First-principles data

RhPb15S32 (I4, No. 79) by HSE -> atomic volume 23.8 Å³/atom
ZnCN2 (zinc carbodiimide) (I-42d, No. 122) by r²SCAN -> atomic volume 13.1 Å³/atom [experimental value: volume 13.16 Å³/atom (293 K, diffraction)]